First-principles data

Within HSE, cesium iodate (CsIO3) (space group R3m, No. 160) is found to have a calculated minimum direct band gap of 4.30 eV. Measurements on it find a band gap of 4.2 eV (powder).